Calculated properties

| Compound | Symmetry | System | Theory | Remark | Result | experiment |
|---|---|---|---|---|---|---|
| Mg₅Se₂Te₃ | C2/m | +3.38% shear strain between [100] and [010] | GW (G0W0@PBE) | - | computed lowest direct bandgap 1.682 eV | - |
| patrónite (VS₄) | - | - | LDA | - | volume 18.9 Å³ per atom | volume 20.99 Å³/atom (diffraction) |
| HfPtS₄ | P2/m | - | PBE | doubtful: it includes the strain energy of another functional's geometry | enthalpy of formation -1.02 eV per atom | - |
| RuCo₃Si₄ | R3 | - | PBE | - | computed energy band gap 0.00 eV | - |
| Lu₄AlNbO₁₀ | Cc | -3.6% biaxial strain in the (100) plane | PBE | doubtful | effective mass of electrons 4.32 m0 | - |
| MnNF | Pmn2₁ | -2% uniaxial strain along [001] | PBEsol | - | cell parameter a 2.860 Å; lattice parameter b 9.681 Å; unit-cell parameter c 4.504 Å; density 4.685 g/cm³; mean NN distance 1.845 Å; shortest F–neighbor distance in the first coordination shell 1.947 Å | - |
| LuGaAl₂O₆ | R3 | - | PBE | without LO-TO splitting | maximum zone-center phonon frequency (no LO-TO splitting) 671 cm⁻¹ | - |
| ErCoMnSi2 | I-4m2 | - | PBEsol | not the ground state | net spin moment 0.87 μB/atom | - |
| Sb₂Te₂S | R3m | - | r2SCAN+rVV10 | - | effective mass of electrons 0.17 m0 | - |
| Sc₂GeSb₂Se₇ | P-3m1 | +1.5% biaxial strain in the (0001) plane | rev-vdW-DF2 | - | ε⊥ (normal to the (0001) plane) -1.173 % | - |
| CaZrIr₆Si₄ | P6/mmm | at 3 GPa | PBE | - | cell parameter a 5.471 Å; unit-cell parameter c 7.391 Å; density 12.11 g/cm³; mean NN distance 2.540 Å; shortest Si–neighbor distance in the first coordination shell 2.407 Å; distance from silicon to the furthest atom in its first coordination sphere 2.454 Å | - |
| TaNb₃As₂P₂ | Pmm2 | +2.4% uniaxial strain along [001] | r2SCAN | - | distance from tantalum to the furthest atom in its first coordination sphere 2.610 Å; mean strain normal to the load axis -0.615 % | - |
| InAlB₂Sb₄ | Cm | - | PET-OMAD-S (machine-learned potential) | - | volume 24.2 Å³ per atom | - |
| SrRuO₃ | I4/mcm | - | PBEsol | doubtful: it includes the strain energy of another functional's geometry | E − E(C2/m) -1.41 meV atom⁻¹ | - |
| LaScAl2O6 | P-3m1 | - | MACE-MPA-0+D3(BJ) (machine-learned potential) | - | enthalpy of formation -3.33 eV per atom | - |
| WMoB₄ | P-3m1 | P-3m1 order with 0% unlike pairs | LDA | doubtful: it includes the strain energy of another functional's geometry | E − E(P-3m1 order, 14% unlike pairs) 1.867 meV atom⁻¹ | - |